Sn2SSe3 (P-3m1), P-3m1 order with 12% unlike pairs; DFT-LDA; computed band gap Eg: 0.34 eV
AgInO (Pma2), uniaxial strain ∥ [010]: -1.6%; optB88-vdW; computed band gap Eg: 0.00 eV
cubic SnCaO3; HSE06 hybrid DFT; computed band gap Eg: 3.13 eV [observed: SnCaO3 (Pnma): band gap 4.4 eV (powder, diffuse reflectance)]
CuNbO3 (R-3); HSE03; computed band gap Eg: 2.21 eV [observed: CuNbO3 (C2/m): band gap 2.0 eV]
HfBa4O6 (R-3c), (0001) in-plane biaxial strain of +0.5%; DFT (PBE); computed band gap Eg: 3.19 eV
Sn2SeTe (P4/mmm); MS2; computed band gap Eg: 0.00 eV
willemite-II Si3N4 (I-43d), at 2 GPa; DFT-LDA; computed band gap Eg: 3.94 eV [observed: Si3N4 (amorphous) at ambient pressure: band gap 5.0 eV (approximate value)]
rutile MgF2 (P42/mnm), -0.5% biaxial strain in the (001) plane; DFT-LDA; computed band gap Eg: 6.77 eV [observed: unstrained MgF2 (P42/mnm): band gap 12.4 eV (reflectance)]
β-P4S5, uniaxial strain ∥ [001]: -0.75%; DFT-LDA; computed band gap Eg: 2.06 eV
NbTaLi2O6 (R-3), pressure: 2 GPa; HSE06@PBE; computed band gap Eg: 4.86 eV
ordered AlP0.5Sb0.5 (R3m); HSE06 hybrid DFT; computed band gap Eg: 1.13 eV
wurtzite AlN (P63mc); GW (G₀W₀@PBE); computed band gap Eg: 5.60 eV [observed: band gap 6.2 eV (2H, 300 K)]
Bi3Au (P4/mmm); PBE+D3(BJ); computed band gap Eg: 0.00 eV
Al6GaYN8 (C2/m); HSE06@PBE; computed band gap Eg: 4.17 eV
ordered Hg0.5Zn0.5S (P3m1), under uniaxial strain of +1.6% in the [0001] direction, other dimensions fixed; DFT (PBEsol); computed band gap Eg: 0.19 eV
PbSi2N4 (Cc); GLLB-SC; computed band gap Eg: 1.72 eV